DFT results

According to GW (G0W0@PBE), SrTiO3 in R3m has a calculated lowest direct bandgap of 3.731 eV. In the lab, SrTiO3 (cubic perovskite, Pm-3m) shows a smallest direct gap of 3.77 eV (single crystal, 300 K, spectroscopic ellipsometry).
According to PBE, MgV2O6 in C2/m (under 2.5 GPa) has a calculated lowest direct bandgap of 2.694 eV.
According to PBE, Cd2Ta2O7 in Fd-3m has a calculated lowest direct bandgap of 2.413 eV.
At the GW (G0W0@PBEsol) level, ordered GaP0.5As0.5 in P3m1 (under +4.5% shear between [11-20] and [1-100]) shows a calculated lowest direct bandgap of 1.310 eV. Experiment gives GaP0.5As0.5 (alloy, F-43m) a smallest direct gap of 2.04 eV (polycrystal, 1e+17 carriers per cm³, 300 K, electroreflectance).